Simulation summary

Compound; Space group; Case; Method; Remark; Result; measured
Ti₂NiZn₅; I4/mmm; -; r2SCAN; -; volume 13.9 Å³ per atom; -
MoSn5; I4/mcm; neutral Mo vacancy, 24-atom cell, Mo-rich; r2SCAN+D3(BJ); doubtful; formation energy 1.48 eV; -
Ca₆HfS₈; Fm-3m; -; WC; doubtful: it includes the strain energy of another functional's geometry; formation energy -2.12 eV per atom; -
WNi₂Si₃; Pmc2₁; -; HSE12s; -; theoretical band gap 0.00 eV; -
YAgS2; P-421m; -; PBEsol; -; bulk modulus 71 GPa; -
NiAgCu₂Al₆; Cm; neutral point defect Vac_Al (site 4 of 6), 30-atom cell, from the pure elements; PBEsol; -; formation energy 0.94 eV; -
AuGa; Pnma; (100) surface, 9.1 Å film; PBEsol+D3; -; theoretical band gap 0.00 eV; bulk AuGa (Pnma): band gap = 0 eV (a metal, no gap)
SnGeSe₂; -; neutral point defect Vac_Sn (site 2 of 2) in a sheet, 32-atom cell; HLE17; -; work function 5.99 eV; -